DFT results

1. Ni3PtGeSi3 in Pm: WC (remark: doubtful: it includes the strain energy of another functional's geometry) energy of mixing from Pt4GeSi3 and Ni4GeSi3 in the Pm structure -0.510 meV/atom
2. CdIn2Se4 in Aem2: PBEsol calculated band gap 0.7 eV [observed: CdIn2Se4 (P-42m): band gap = 1.55 eV (photocurrent spectral response in a photoelectrochemical cell)]
3. Sr3Ta2NbO9 in P-3m1: PBE (remark: doubtful: it includes the strain energy of another functional's geometry) energy of formation -2.9 eV per atom
4. La2AlGaO6 in R-3: MACE-MPA-0+D3(BJ) (machine-learned potential) (remark: doubtful: the cell is unstable against strain in DFT) bulk modulus 188 GPa
5. Y2Re4SiGeC2 in Amm2: PBE volume 16 Å³ per atom
6. SiGe in R-3m, Mg incorporated on the Ge sublattice (Mg_Ge), 1 out of 14: LDA (remark: doubtful: it includes the strain energy of another functional's geometry) substitution energy 1.9 eV
7. Co2AlSi2(0001) in P-3m1, film 13.9 angstroms in thickness: PBEsol work function 5.0 eV
8. Si2CGe(110) in I-42d, film 5.3 angstroms in thickness: SevenNet-0 (machine-learned potential) surface energy 0.8 J/m²
9. CoNiAl2 in P21: r2SCAN lattice constant a 4.565 Å, lattice constant b 4.559 Å, lattice constant c 4.572 Å
10. PtPdSi2 in Pmc21, neutral B at an interstitial site (B_i), 32-atom supercell, referenced to the pure elements: PET-OMAD-S (machine-learned potential) defect formation energy 2.4 eV
11. alpha′-Ag3In in Pm-3m, (111) surface, 7.3 Å film: PBE surface energy 0.6 J/m²
12. Ta3Ge2Si4(001) in C2, film 13.3 angstroms in thickness: r²SCAN+rVV10 calculated band gap 0.0 eV
13. orthorhombic Ag2SO4 in Fddd, (001) surface, 15.3 Å film: PBE ionization potential 6.1 eV
14. InGaAlSb3(11-20) in P3m1, film 8.9 angstroms in thickness: SCAN ionization potential 4.8 eV
15. SnSiO4(100) in I-4, film 5.3 angstroms in thickness: PBE calculated band gap 2.5 eV
16. MnSb2F12 in P-1, ultrathin sheet, 1 layer thick: r²SCAN+rVV10 mean distance to the nearest neighbour 1.909 Å, height between the outermost atoms 7.411 Å, lattice constant a 4.972 Å, lattice constant b 5.484 Å